[r2SCAN] orthorhombic Ga2GeO5 in #63: theoretical band gap Eg = 3.45 eV
[HSE06] orthorhombic Ag2GeSrTe4 in #23: theoretical band gap Eg = 0.00 eV
[r2SCAN] cubic AlBi8Ni8Pr7 in #216 (remark: 4f levels left out): theoretical band gap Eg = 0.00 eV
[HSE06] tetragonal Ga2SeSi in #122: theoretical band gap Eg = 1.75 eV
[HSE06] Hf7Ir(P2O7)8 in P1: theoretical band gap Eg = 1.90 eV
[r2SCAN] triclinic Ba7O32Sr8Y in #1: theoretical band gap Eg = 1.60 eV
[HSE06] triclinic F48GePb7Rb24 in #1: theoretical band gap Eg = 2.10 eV
[DD-r2SCANH] RbErTe2 in R-3m (remark: 4f levels left out): theoretical band gap Eg = 2.46 eV
[G0W0 with spin-orbit coupling] CdI2-type zirconium diselenide: theoretical band gap Eg = 1.08 eV [expt.: band gap 1.18 eV]
[r2SCAN+rVV10] Hg2Nb2O7 pyrochlore: theoretical band gap Eg = 1.04 eV [expt.: band gap 1.8 eV (n-type electrode)]
[HSE06] LaFeTeO6 in P-31c: theoretical band gap Eg = 3.80 eV
[G0W0 with spin-orbit coupling] monoclinic O24Sb15Sc in #6: theoretical band gap Eg = 3.93 eV
[HSE06] rhombohedral LiO6TaTe in #146: theoretical band gap Eg = 4.35 eV
[HSE06] monoclinic AgAs3Ge2 in #9: theoretical band gap Eg = 0.00 eV
[HSE06] rhombohedral Bi6O12Te in #148: theoretical band gap Eg = 3.53 eV
[evGW0] La2Sn2O7 in Fd-3m: theoretical band gap Eg = 5.16 eV [expt.: optical gap 3.93 eV (cubic, hydrothermal powder, 13 nm crystallites, from absorption edge, UV-vis diffuse reflectance)]
[r2SCANh] rhombohedral CdMg15O48Sn16 in #146: theoretical band gap Eg = 4.12 eV
[DD-r2SCANH with spin-orbit coupling] tetragonal O6Rh2U in #136: theoretical band gap Eg = 1.39 eV
[HSE06+D3] orthorhombic As2Se3 (arsenic triselenide) in #62: theoretical band gap Eg = 1.18 eV [expt.: As2Se3 (amorphous): optical gap 1.73 eV (optical absorption and reflectivity)]
[DD-r2SCANH with spin-orbit coupling] monoclinic zinc molybdate: theoretical band gap Eg = 4.11 eV [expt.: band gap 3.22 eV (wolframite)]
[r2SCAN] Ba3PbTa2O9 in P-3m1: theoretical band gap Eg = 3.00 eV
[r2SCAN] cubic AuPt7 in #225: theoretical band gap Eg = 0.00 eV
[r2SCANh] MnSn15O32 in Fmmm: theoretical band gap Eg = 2.98 eV
[HSE06] Tl2TeS4 in C2/m: theoretical band gap Eg = 1.13 eV